## GeInS3 (#162)
HSE results
theoretical band gap: 2.0 eV

## GaLiMg6O8 (#225)
HSE results
theoretical band gap: 6.3 eV

## BaK (#166)
r²SCAN results
theoretical band gap: 0.0 eV

## In2O7Ti2 (#227)
r²SCAN results
theoretical band gap: 1.1 eV

## T2-Al2C2Mg
HSEsol results
theoretical band gap: 2.5 eV

## C2O6Ti (#205)
HSE results
theoretical band gap: 3.9 eV

## Cd2HgSTe2 (#36)
HSE results
theoretical band gap: 1.2 eV

## HfSSi (#129)
r²SCAN results
theoretical band gap: 0.0 eV
measured: band gap 0 eV (PbFCl-type tetragonal, metallic, no gap)

## wurtz-stannite Cu2HgS4Si
HSE06+D3 results
theoretical band gap: 1.8 eV

## gray antimony (Sb)
r2SCAN+D4 results
theoretical band gap: 0.0 eV
measured: Sb (amorphous): band gap 0.1 eV

## AlN2Y (#33)
HSE results
theoretical band gap: 3.5 eV

## MoNZr (#129)
HSE results
theoretical band gap: 0.0 eV

## AsErSeZn (#129)
HSE results
remark: 4f levels left out
theoretical band gap: 0.0 eV

## InOSc3 (#221)
HSE results
theoretical band gap: 0.0 eV

## Br5Li2Tl (#8)
HSE results
theoretical band gap: 2.5 eV

## ErFeIr (Imma)
r²SCAN results
remark: 4f levels left out
theoretical band gap: 0.0 eV

## Lu4O12Zr3 (#2)
DD-r2SCANH with spin-orbit coupling results
theoretical band gap: 6.8 eV

## tetragonal MoNiO6Sr2
r2SCAN+U results
theoretical band gap: 2.6 eV
measured: MoNiO6Sr2 (I4/m): band gap 2.1 eV (nanostructure, optical absorption)

## Ga3GeZr4 (#44)
r²SCAN results
theoretical band gap: 0.0 eV

## KTe10Zr5 (#2)
r2SCAN+rVV10 results
theoretical band gap: 0.0 eV

## Hg4Na8Rb (#139)
r2SCAN+rVV10 results
theoretical band gap: 0.0 eV

## Bi2Mg4O9 (#158)
HSE results
theoretical band gap: 2.5 eV

## tusionite (B2MnO6Sn)
HSE results
theoretical band gap: 4.2 eV

## F4Te (#19)
HSE results
theoretical band gap: 5.9 eV

## Cu2MgSSe3Si (#8)
HSE results
theoretical band gap: 2.2 eV

## Ca6NPt2 (#14)
r²SCAN results
theoretical band gap: 0.0 eV

## Ba3N2O12Si6 (#147)
HSE results
theoretical band gap: 6.3 eV
measured: optical gap 5.25 eV (powder, Tauc plot with exponent 1/2, diffuse reflectance)

## As2CaMg2 (#164)
HSE results
theoretical band gap: 1.9 eV

## Mo3Ir5 (Amm2)
r²SCAN results
theoretical band gap: 0.0 eV

## Mg2Ag5Sn (Pbam)
r²SCAN results
theoretical band gap: 0.0 eV

## Hf7O56P16Ta (#1)
HSE results
theoretical band gap: 1.9 eV

## CdMg2O3 (#164)
HSE results
theoretical band gap: 3.7 eV